Calculations on ordered Sn0.125Si0.375Ge0.5 in P3m1 with PET-MAD-S 1.6 (machine-learned potential) yield a wavenumber of the lowest-lying optical phonon at the Brillouin zone centre (negative if imaginary) of 47.41 cm⁻¹.
With PBEsol, we obtain for gold(III) phosphate (AuPO4) in C2/c a total (electronic + ionic) dielectric constant of 5.9.
Calculations on ZnFeSb in P4/nmm (on the lattice of CuFeSb) with r2SCAN yield an electronic density of states near the Fermi level (within about 0.2 eV) of 0.373 states/eV per atom, a spin polarization ratio near the Fermi energy of -18.88 % and a max. atomic spin moment ms of 2.786 μB.
With HSE06, we obtain for Sc2GeO in P63/mmc a calculated electronic band gap of 0.00 eV.
Calculations on ordered Si0.5Ge0.5O2 in Cc (under biaxial strain of +1.6% in the (001) plane) with HSE06 yield a calculated electronic band gap of 6.60 eV.
With PBEsol, we obtain for Hf3SnO8 in P-43m a wavenumber of the lowest-lying optical phonon at the Brillouin zone centre (negative if imaginary) of 113.1 cm⁻¹, an average ε∞ of 5.202, a zero-frequency electronic refractive index (directional average) of 2.281 and a Δn (ne − no) of 0.000.
With HSE06+D3(BJ), we obtain for Nb3MoS8 in R3m a formation energy per atom of -1.21 eV per atom.
Calculations on CaAgZnSi2 in I-4m2 with OFR2 yield a formation energy per atom of -0.33 eV per atom.
Calculations on Pt4SO3 in I-42m with rSCAN (remark: doubtful: it includes the strain energy of another functional's geometry) yield a formation energy per atom of -0.45 eV per atom.
Calculations on ordered VI1.25Br0.75 in Cm with DD-r2SCANH (remark: not the ground state) yield a magnetic moment of 1.00 μ_B/atom.
With HSE06, we obtain for ordered Mg0.2Cd0.8O in I-4 (-2.25% uniaxial deformation along [001], cell otherwise fixed) a calculated electronic band gap of 1.66 eV.
With r2SCAN, we obtain for Co2FeAl in Fm-3m ((001) biaxial strain, ε∥ = -3%, ε⊥ = 0) a wavenumber of the lowest-lying optical phonon at the Brillouin zone centre (negative if imaginary) of 280.4 cm⁻¹.
With vdW-DF-C09, we obtain for MoWIrCu in F222 an electronic density of states near the Fermi level (within about 0.4 eV) of 0.934 states/eV per atom.
With rVV10, we obtain for Ti2Ir3Ga in P4/mmm a formation energy per atom of -0.69 eV per atom.
With r2SCAN, we obtain for D019 titanium trialuminide a formation energy per atom of -0.36 eV per atom. Experimentally, TiAl3 (I4/mmm) has a formation enthalpy of -34 kcal/mol.
Calculations on strontium yttrium oxide (SrY2O4) in Cmcm with r2SCAN yield a formation energy per atom of -3.61 eV per atom.
Calculations on scheelite-type CaMoO4 in I41/a (+2% biaxial strain in the (001) plane) with PBEsol (remark: without LO-TO splitting) yield a highest phonon wavenumber at q = 0 (without LO–TO splitting) of 872 cm⁻¹. In experiments on unstrained CaMoO4 (I41/a), the highest zone-centre phonon is 877 cm⁻¹ (Raman spectroscopy).
Calculations on HfFeIrZn in F-43m (on the lattice of TiFeIrZn) with r2SCAN+rVV10 yield a magnetic moment of 0.23 μ_B/atom.
Calculations on hafnium germanate (HfGeO4) in C2/m with TM (remark: doubtful: it includes the strain energy of another functional's geometry) yield a formation energy per atom of -2.59 eV per atom.
Calculations on Sr2In3Sn in Cm with PBEsol yield a calculated electronic band gap of 0.00 eV.
With vdW-DF, we obtain for PbCl2F in I4/mmm an average volume per atom of 35.6 Å³ per atom.
Calculations on Ca4H6BrCl in C2/m (under biaxial strain of +0.75% in the (010) plane) with r2SCAN yield an energy difference ΔE with respect to the unstrained lattice of 0.443 meV per atom and an average of the two in-plane principal stresses (tension taken as positive) of 0.639 GPa.
Calculations on Ca3IrC4 in C2/m with HSEsol yield an average volume per atom of 15.7 Å³ per atom.
Calculations on Hf2CTe in R-3m with r2SCAN-L yield an electronic density of states near the Fermi level (within about 0.2 eV) of 0.324 states/eV per atom and a ⟨vF⟩ of 3.593 10⁵ m/s.